Computed values

| crystal | symmetry | case | method | result | lab value |
|---|---|---|---|---|---|
| Y$_2$NBi(1 0 0) slab | #129 | 6.8 Å thick film | r²SCAN | work function 3.26 eV | - |
| Be$_2$Zn$_4$SSe$_5$ | #156 | - | HSE | lattice constant a 3.870 Å; lattice constant c 19.03 Å | - |
| monoclinic wolframite scandium niobate | - | Nb-site Sn (Sn$_{\mathrm{Nb}}$), site fraction 1/8 | r2SCAN+rVV10 | theoretical widest gap near the Fermi level 3.848 eV; theoretical gap between filled and empty levels 0.000 eV | undoped ScNbO4 (monoclinic wolframite-type, P2/c): band gap = 4.8 eV (powder, UV-vis diffuse reflectance) |
| NiCu$_4$(1 0 1) slab | #139 | 5.0 Å thick film | r²SCAN | work function 4.63 eV | - |
| Sc$_3$RhZn$_8$ | #8 | neutral Sc vacancy (V$_{\mathrm{Sc}}$) (next to 1 Rh, 3 Sc and 12 Zn), supercell of 36 atoms | r²SCAN | mean outward shift of the defect site's first shell of neighbours -0.009 Å; largest shift of a host atom 0.181 Å | - |
| AgPd4Sn | R3 | - | GGA-PBEsol | volume 15.7 Å³ per atom | - |
| AlB2-type TaB2 | P6/mmm | - | HSE | density of states within about 0.2 eV of the Fermi level 0.296 states/eV per atom; mean Fermi velocity 10.04 10⁵ m/s | - |
| La3YGa4 | P4/mmm | neutral C interstitial, 32-atom cell | SOGGA | density of states within about 0.4 eV of the Fermi level 0.639 states/eV per atom | - |
| Y$_4$PtGa$_3$ | #1 | neutral Ga vacancy (V$_{\mathrm{Ga}}$) (site 1 of 3), 32-atom simulation cell, with respect to the elemental phases | SevenNet-l3i5 (machine-learned potential) | formation energy 1.80 eV | - |
| B-tantalum pentoxide | - | Ta-site Zn (Zn$_{\mathrm{Ta}}$), site fraction 1/12 | GGA-PBEsol | substitution energy 11.34 eV | - |
| BaNiRuGe$_2$ | #119 | Ru-site Mn (Mn$_{\mathrm{Ru}}$), site fraction 1/5 | GGA-PBEsol | density of states within about 0.4 eV of the Fermi level 0.467 states/eV per atom | - |
| Ni$_2$AuSn$_4$ | #166 | Au-site Pd (Pd$_{\mathrm{Au}}$), site fraction 1/4 | GGA-PBEsol | substitution energy -0.59 eV | - |